[GGA-PBEsol] TiCuAg (space group P6₃/mmc, No. 194): mean density of states in a window of roughly ±0.4 eV centred on EF = 0.739 states/eV per atom, shear modulus (VRH average) = 52.67 GPa, Young's modulus E in the Hill approximation = 140.6 GPa, max. Γ phonon freq. (computed cell) = 230.7 cm⁻¹, energy relative to the composition-weighted average of TiCu₂ and TiAg₂ in their P6/mmm forms = 24.65 meV/atom, νH = 0.335
[r²SCAN] BaCaPCl (space group R3m, No. 160) (remark: doubtful): harmonic mean of the directional hole effective masses = 1.007 m0
[LDA] Ca₂ThS₄ (space group Cmmm, No. 65), -4.5% uniaxial strain along [001]: energy difference ΔE with respect to the unstrained lattice = 15.79 meV/atom, uniaxial stress (tension positive) = -4.290 GPa
[GGA-PBEsol] Sr₆Ir₃ZnCd₂ (space group Cm, No. 8): vL (polycrystal) = 2.465 km/s, transverse sound velocity vt of the polycrystalline aggregate = 1.184 km/s, Debye temperature ΘD from the average sound velocity = 123.1 K
[HSEsol] Pd2Fe7 (space group P-31m), on the lattice of Co2Fe7: total magnetic moment per atom = 2.19 Bohr magnetons per atom
[r²SCAN] Sr₂ScNbO₆ (space group R3̄, No. 148): low-frequency dielectric constant = 50.2
[GGA-PBEsol] Ti₄Pt₄PbSi₃ (space group I4̄2m, No. 121): average volume per atom = 17.5 Å³/atom
[PET-OMAD-S (machine-learned potential)] In₅GaS₈ (space group I4̄, No. 82): lowest q = 0 optical phonon frequency ν_opt (minus sign if imaginary) = 33.64 cm⁻¹
[GGA-PBEsol] K₂CaHfS₄ (space group P2/m, No. 10): E_f = -1.69 eV/atom
[rVV10] NdHI₂ (space group P6₃/mmc, No. 194): total magnetic moment per atom = 0.75 Bohr magnetons per atom
[Stillinger-Weber (force field)] Cd₄HgS₄Te (space group Imm2, No. 44), -2% biaxial strain in the (001) plane: energy difference ΔE with respect to the unstrained lattice = 6.488 meV/atom, mean in-plane stress (negative in compression) = -2.017 GPa
[r²SCAN] MgPd₂Cu (space group Fm3̄m, No. 225): mean density of states in a window of roughly ±0.2 eV centred on EF = 0.172 states/eV per atom, average Fermi velocity = 10.09 10⁵ m/s
[r2SCAN+D3(BJ)] BN (space group F4̄3m, No. 216), +1% uniaxial strain along [001] (remark: without LO-TO splitting): highest phonon wavenumber at q = 0 (without LO–TO splitting) = 1046 cm⁻¹; vs measured: unstrained BN (zinc blende (cubic), F-43m): highest zone-centre phonon = 1056 cm⁻¹ (Raman scattering)
[HSE06] Al7P3As4 (space group R3m), on the lattice of Ga7P3As4: theoretical Eg (direct) = 2.902 eV
[rigid-ion Morse (force field)] HP-clinoenstatite MgSiO₃: lowest q = 0 optical phonon frequency ν_opt (minus sign if imaginary) = 102.7 cm⁻¹
[PBEsol+D3] Zn₂Cd₂STe₃ (space group C2, No. 5): harmonic mean of the directional hole effective masses = 0.207 m0, energy relative to the composition-weighted average of Zn₄STe₃ and Cd₄STe₃ in their I4̄2m forms = -1.016 meV/atom